crystal & space group & case & functional & remark & result & experimental value \\
\hline
MgLa2Y & P4mm, No. 99 & - & DFT-r2SCAN & - & volume per atom 32.8 Å³/atom & - \\
wurtzite cadmium(II) oxide & - & input geometry: Cmc2_1, No. 36 & DFT-PBEsol & - & volume per atom 16.2 Å³/atom & CdO (Fm-3m): volume = 12.94 Å³/atom (diffraction) \\
HIrS2 & R3m, No. 160 & - & DFT-PBEsol & - & CBM effective mass 0.48 m₀ & - \\
Mo3Ir & Pm-3n & - & DFT-r2SCAN & - & lowest zone-center optical phonon frequency (negative if imaginary) 86.17 1/cm & - \\
TiCu2Ga & F-43m, No. 216 & - & HISS & - & calculated bandgap energy 0.00 eV & - \\
Cu2CdSiS2Te2 & C2, No. 5 & ε_[001] = +2%, uniaxial & AM05+U & - & volume per atom 23.0 Å³/atom & - \\
Ti3C & Immm & - & DFT-PBEsol & - & volume per atom 14.2 Å³/atom & - \\
Pd3In & Pm-3m, No. 221 & (111) in-plane biaxial strain of -1.5% & DFT (LDA) & - & volume per atom 14.9 Å³/atom & - \\
Mn6N & P-31m, No. 162 & +1.6% biaxial strain in (0001), no Poisson relaxation & DFT-HSE06 & without LO-TO splitting & highest Γ-point phonon frequency 624 1/cm & - \\
ordered InP0.5As0.5 & P3m1, No. 156 & (0001) in-plane biaxial strain of -1.2% & DFT-PBEsol & doubtful: the gap is so narrow that the bands may be crossed or inverted & calculated lowest direct bandgap 0.052 eV & - \\
BaNiSnSb & Cmcm, No. 63 & - & rMS-RPBEl & doubtful: it includes the strain energy of another functional's geometry & ΔEf -0.60 eV/atom & - \\
CuNi3Al4 & Cmmm, No. 65 & - & DFT-r2SCAN & - & electrical resistivity at 300 K 6.4 micro-ohm cm & - \\